First-principles data

- 1T-VSe2 in P-3m1: DFT-LDA lattice constant a 3.253 Å, lattice constant c 5.937 Å [experiment: a = 3.356, c = 6.104 Å (1T trigonal, powder X-ray diffraction)]